DFT results

Sb2SSeTe (space group R3m, rhombohedral) by r2SCAN+D4 → theoretical VBM–CBM gap 0.84 eV
VBGe2 (space group P3m1), (11-20) surface, 7.2 Å film by LDA → theoretical VBM–CBM gap 0.00 eV
CoCuRh4O8 (space group F-43m) by r2SCAN+rVV10 → theoretical VBM–CBM gap 0.00 eV
IrSi (001) (space group P213, cubic), 7.1 Å film by GGA-PBEsol → theoretical VBM–CBM gap 0.00 eV
PbBr2 (space group R-3m, rhombohedral), sheet, 2 layers by HSE06@PBE → theoretical VBM–CBM gap 3.51 eV; vs measured: bulk PbBr2 (Pnma): optical gap 3.93 eV (8 K, two-photon excitation spectroscopy)
KCrSbAsS7 (space group P1) by r²SCAN → theoretical VBM–CBM gap 0.94 eV
PtNiGeSi (space group P4mm, tetragonal) by GGA-PBEsol → theoretical VBM–CBM gap 0.00 eV
spinel MgGa2O4 by HSE → theoretical VBM–CBM gap 5.06 eV
AlInN2 (space group P4/mmm, tetragonal) by revPBE → theoretical VBM–CBM gap 1.26 eV; vs measured: Al0.5In0.5N (alloy, wurtzite, P63mc): optical gap 2.56 eV (film, sputtered on sapphire, degenerate n-type 10^20-10^21 cm-3, Burstein-Moss shifted)
Ga2PN (space group P-4m2, tetragonal) by PBE+D3 → theoretical VBM–CBM gap 0.00 eV
Mg2CdZnO4 (11-20) (space group P3m1, trigonal), 4.9 Å film by PBE0@PBE → theoretical VBM–CBM gap 4.18 eV
BaSrScNbO6 (space group P4/nmm, tetragonal) by PBEsol0 → theoretical VBM–CBM gap 2.73 eV